Within DFT-PBE, fcc gold is found to have a volume of 18.0 Å³/atom. As measured, Au (Fm-3m) has a volume of 16.96 Å³/atom (diffraction).

ZrAgZnC2 (space group I-4m2, tetragonal) (-1.6% equibiaxial strain in (001)) was studied in PET-OMAD-S (machine-learned potential), where its volume equals 18.0 Å³/atom.